We ran LDA on orthorhombic AgCNS [Pnnm] (-2% equibiaxial strain in (001)) and found that its energy relative to the unstrained cell is 1.874 meV/atom and its mean in-plane stress, positive in tension is -0.811 GPa.
When tetragonal HfFeGa$_5$ [P4/mmm] ([100] axis strained uniaxially by -3.6%) is calculated with r2SCAN (remark: without LO-TO splitting), the highest zone-center phonon is 333 cm⁻¹.
We ran MS1 on cubic HfTiMoZn [F-43m] and found that its volume is 16.7 Å³ per atom.
We ran HSE06 on trigonal SrAlZn$_2$Si$_2$ [P-3m1] and found that its formation energy is -0.11 eV per atom.
We ran r2SCAN on tetragonal Ca$_2$Sn$_2$SiP [P4mm] and found that its formation energy is -0.51 eV per atom.
We ran SCAN on W2NbSb [P42/mmc] (remark: doubtful: it includes the strain energy of another functional's geometry) and found that its formation energy is 0.18 eV per atom.
We ran PBEsol on monoclinic Zr$_2$VCN [C2] and found that its formation energy is -0.98 eV per atom.
When tetragonal MgHf$_2$Sn [P4/mmm] is calculated with OFR2, the formation energy is -0.19 eV per atom.
When MgZn3Ge4As8 [P1] (on the lattice of MgZn3Si4As8) is calculated with r2SCAN (remark: without LO-TO splitting), the highest zone-center phonon is 338 cm⁻¹.
We ran r2SCAN on Th3P4-type Hf$_3$N$_4$ ([110] axis strained uniaxially by -1.5%) and found that its volume is 10.7 Å³ per atom. As measured, unstrained Hf3N4 (I-43d) has a volume of 10.75 Å³/atom (diffraction).
When rhombohedral Mg$_2$STe [R3m] is calculated with r2SCAN, the lowest optical phonon at the zone centre (negative if imaginary) is 31.45 cm⁻¹.
We ran rVV10 on Au2Br3Cl [Pm] and found that its density of states within about 0.2 eV of the Fermi level is 0.716 states/eV per atom.